{"formula": "Y2Ni2Te", "sg": "P-6m2", "xc": "DFT-PBEsol", "average DOS within approximately ±0.2 eV of the Fermi level [states/eV per atom]": 1.189}
{"formula": "yttrium scandium bismuth oxide (YScBi₂O₈)", "sg": "P2, monoclinic", "xc": "DFT-HSE06", "ΔHf [eV per atom]": -1.98}
{"formula": "B₂AsP", "sg": "R3m, rhombohedral", "case": "superlattice, 2/2 stacking", "xc": "GFN1-xTB (tight binding)", "V/N [Å³ per atom]": 12.5}
{"formula": "Zr6AuP2", "sg": "P-62m", "xc": "MS2", "remark": "doubtful: it includes the strain energy of another functional's geometry", "ΔHf [eV per atom]": -0.85}
{"formula": "Ag-Au-In compound Ag₄Au₂In", "sg": "Cm, monoclinic", "xc": "PET-OMAD-S (machine-learned potential)", "K0 [GPa]": 116}
{"formula": "cristobalite-type BAsO₄", "case": "biaxial ε∥ = +1.2%, (110) plane", "xc": "DFT-r2SCAN", "cell parameter a [Å]": 4.505, "lattice parameter c [Å]": 6.906, "density [g cm⁻³]": 3.549, "mean distance to the closest neighbouring atom [Å]": 1.510, "minimum distance from O to its nearest neighbors [Å]": 1.473, "longest O–neighbour distance in the first coordination sphere [Å]": 1.473, "measured": "unstrained BAsO4 (tetragonal, I-4): a = 4.467, c = 6.79 Å, density = 3.64 g/cm³ (298 K)"}
{"formula": "TiCu3Ga4", "sg": "P4/mmm", "xc": "DFT-HSE06", "calculated electronic band gap [eV]": 0.00}
{"formula": "Cd₃Hg₃Se₂Te₄", "sg": "Cm, monoclinic", "case": "+2.4% [010] uniaxial strain", "xc": "DFT-r2SCAN", "cell parameter a [Å]": 16.71, "cell length b [Å]": 4.657, "lattice parameter c [Å]": 10.71, "density [g cm⁻³]": 6.661, "mean distance to the closest neighbouring atom [Å]": 2.748, "minimum distance from Se to its nearest neighbors [Å]": 2.663}
{"formula": "β-SeO₂", "xc": "optB88-vdW", "V/N [Å³ per atom]": 14.3, "measured": "SeO2 (P42/mbc): volume = 14.65 Å³/atom (173 K, diffraction)"}
{"formula": "cesium rubidium bromide (Cs₂RbBr₃)", "sg": "P-3m1, trigonal", "xc": "AM05", "calculated Eg^dir [eV]": 4.344}
{"formula": "Hf5ZrC", "sg": "Cm", "xc": "DFT-PBEsol", "average DOS within approximately ±0.4 eV of the Fermi level [states/eV per atom]": 0.854, "G_VRH [GPa]": 67.42, "VRH Young's modulus [GPa]": 170.9, "highest phonon frequency at q = 0 for the cell used in the calculation [cm^-1]": 572.5, "Hf₆C–Zr₆C mixing energy (P-31m endmembers as reference) [meV atom⁻¹]": 0.673, "Poisson's ratio (Hill)": 0.267}
{"formula": "InAlPAs", "sg": "Pmm2, orthorhombic", "case": "biaxial ε∥ = +1%, (001) plane", "xc": "DFT-r2SCAN", "remark": "without LO-TO splitting", "highest Γ-point phonon frequency [cm^-1]": 393}
{"formula": "CoIr₃Sb₄Se₄", "sg": "R3, rhombohedral", "case": "cell parameters taken from CoIr₃Sb₄Te₄", "xc": "DFT-PBEsol", "lowest optical phonon frequency at Γ (imaginary shown as negative) [cm^-1]": 88.52}
{"formula": "CsAsH₂", "sg": "Cm, monoclinic", "xc": "DFT-PBEsol", "effective mass of electrons [m_e]": 1.59}
{"formula": "MoRuAu", "sg": "I4mm", "xc": "DFT-HSE06", "ΔHf [eV per atom]": 0.27}
{"formula": "cesium mercury tin sulfide (Cs₂Hg₃Sn₂S₈)", "sg": "P-1, triclinic", "xc": "mTASK", "calculated electronic band gap [eV]": 3.21}
{"formula": "Mg2CdZnSe4", "sg": "P-4m2", "xc": "DFT-r2SCAN", "lowest optical phonon frequency at Γ (imaginary shown as negative) [cm^-1]": 43.68, "average high-frequency dielectric constant": 5.210, "directionally averaged long-wavelength refractive index": 2.283, "extraordinary minus ordinary refractive index": -0.019}
{"formula": "cubic SrFeO₃", "xc": "WC", "V/N [Å³ per atom]": 11.0}
{"formula": "K2TeO4", "sg": "I-42m", "xc": "DFT (LDA)", "calculated electronic band gap [eV]": 3.01}
{"formula": "Ca3WO6", "sg": "P21/c", "case": "+0.75% shear strain between [100] and [010]", "xc": "PET-MAD-S 1.6 (machine-learned potential)", "elastic strain energy [meV atom⁻¹]": 0.158, "tangential stress [GPa]": 0.537}
{"formula": "Ir-Ni compound IrNi", "sg": "P4/mmm, tetragonal", "xc": "DFT-PBEsol", "K0 [GPa]": 310}
{"formula": "lanthanum gold zinc antimonide (LaAuZnSb₂)", "sg": "P3m1, trigonal", "xc": "r²SCAN+SOC", "ΔHf [eV per atom]": -0.70}
{"formula": "CdGaAsSe", "sg": "R3m, rhombohedral", "xc": "DFT-PBEsol", "lowest optical phonon frequency at Γ (imaginary shown as negative) [cm^-1]": 42.03}
{"formula": "Mn2PtGe", "sg": "P4/mmm", "xc": "DFT-HSE06", "lowest optical phonon frequency at Γ (imaginary shown as negative) [cm^-1]": 86.07}
{"formula": "sodium silver sulfide (NaAgS)", "sg": "P4/nmm, tetragonal", "xc": "MACE-MPA-0 (machine-learned potential)", "K0 [GPa]": 41}
{"formula": "tantalum molybdenum tungsten nitride (TaMo₂WN₄)", "sg": "Amm2, orthorhombic", "xc": "DFT-HSE06", "K0 [GPa]": 388}
{"formula": "RbIBr₂", "sg": "R-3m, rhombohedral", "xc": "DFT-r2SCAN", "V/N [Å³ per atom]": 38.3}
{"formula": "HgMg₃Se₃Te", "sg": "P3m1, trigonal", "xc": "DFT-r2SCAN", "ΔHf [eV per atom]": -1.10}
{"formula": "magnesium zinc oxide (MgZn₂O₃)", "sg": "P3m1, trigonal", "xc": "DFT-r2SCAN", "orientation-averaged phonon thermal conductivity at room temperature [W m-1 K-1]": 36.65, "phonon thermal conductivity perpendicular to the c-axis at room temperature [W m-1 K-1]": 40.49, "κph ∥ c at room temperature [W m-1 K-1]": 28.99, "average lattice thermal conductivity of the isotopically pure crystal at room temperature [W m-1 K-1]": 39.62}
{"formula": "zirconium telluride (ZrTe₂)", "sg": "R-3m, rhombohedral", "xc": "rVV10", "remark": "without LO-TO splitting", "highest Γ-point phonon frequency [cm^-1]": 209}
{"formula": "indium gallium phosphide (InGa₂P₃)", "sg": "C2/m, monoclinic", "xc": "r²SCAN+D4", "V/N [Å³ per atom]": 21.8}
{"formula": "calcium tin chloride (CaSnCl₄)", "sg": "C2/m, monoclinic", "xc": "r²SCAN+rVV10", "ΔHf [eV per atom]": -1.95}